DFT results

crystal	symmetry	system	functional	remark	calculated smallest direct gap [eV]	expt.
LiF	-	(001)-oriented film, about 10 Å thick	DFT (PBE)	-	7.186	-
rock-salt BaS	-	-	HSE06 hybrid DFT	-	3.252	smallest direct gap 3.94 eV (NaCl structure, 2 K, at X)
BN	F-43m	(110) surface, 5.1 Å film	PBE0@PBE	-	5.600	BN (hexagonal (layered), P63/mmc): smallest direct gap 6.42 eV (film, 300 K, photocurrent excitation spectroscopy)
rock-salt NaCl	-	-	DFT (PBEsol)	-	4.990	band gap 9.0 eV (approximate value)
GaSbSe2Te	R3m	sheet, 1 layer	PBE+D3	doubtful: the gap is so narrow that the bands may be crossed or inverted	0.927	-
SiO₂	I-4	-	r2SCAN meta-GGA	-	6.312	SiO2 (P42/mnm): optical gap 8.75 eV (single crystal, 290 K, optical absorption threshold)
WSSe	R3m	2D form, 2 layers	vdW-DF-cx	-	1.131	WSSe (alloy, P63/mmc): optical gap 1.77 eV (1 layer, micro-photoluminescence peak)
MgCd2ZnS2O2	Amm2	-	DFT (PBE)	-	1.094	-
zinc-blende BP(110) surface	-	9.6 Å film	HSE06@PBE	-	2.331	BP (F-43m): smallest direct gap 4.25 eV (film, photo- and electroreflectance)
TlGaSeTe(100) surface	P4/mbm	4.2 Å film	DFT (PBE)	-	1.060	-
AlBAs2	R3m	-	HSE06@PBE	-	1.218	-
berndtite (SnS₂)	P-3m1	2D form, 2 layers	PBE0@PBE	-	3.112	bulk SnS2 (P-3m1): smallest direct gap 2.88 eV (optical measurement)
α-LiGaO₂(11-20) surface	-	8.7 Å film	WC	-	2.663	bulk LiGaO2 (Pna21): band gap 5.2 eV
MgSnAs2	R3m	(11-20) surface, 4.3 Å film	DFT (PBE)	-	1.309	-
AgCl(10-10) surface	P6₃mc	14.5 Å film	HSE06@PBE	-	2.752	bulk AgCl (Fm-3m): smallest direct gap 5.15 eV (single crystal, direct transition at zone centre)
Te₂GeO₆(010) surface	P2₁/c	13.8 Å film	PBE+D3	-	2.427	-
BaSrHfZrO6	I-4	-	DFT (PBE)	-	3.674	-
β-quartz BeF₂(10-11) surface	-	6.6 Å film	r2SCAN meta-GGA	-	7.691	-
Pt5S2Se8	C2/m	sheet, 2 layers	r2SCAN meta-GGA	-	0.502	-
CaPbTe₂	R-3m	-	TPSS	-	1.577	-
ordered GeS₀.₅Se₀.₅	Pmc2₁	2D form, 3 layers	HSE06@PBE	-	1.564	bulk GeS0.5Se0.5 (alloy, Pnma): smallest direct gap 1.38 eV (polarised absorption and photoreflectance)
rutile SnO₂(001) surface	-	6.5 Å film	HSE06 hybrid DFT	-	2.219	bulk SnO2 (P42/mnm): band gap 3.5 eV (approximate)
ordered Ga₀.₇₅Al₀.₂₅As₀.₅P₀.₅(010) surface	Cm	3.9 Å film	r2SCAN meta-GGA	-	2.329	-
CdCl2	P-4m2	sheet, 2 layers	HSE06@PBE	-	4.651	bulk CdCl2 (R-3m): band gap 6.4 eV (single crystal, near-normal-incidence reflectance)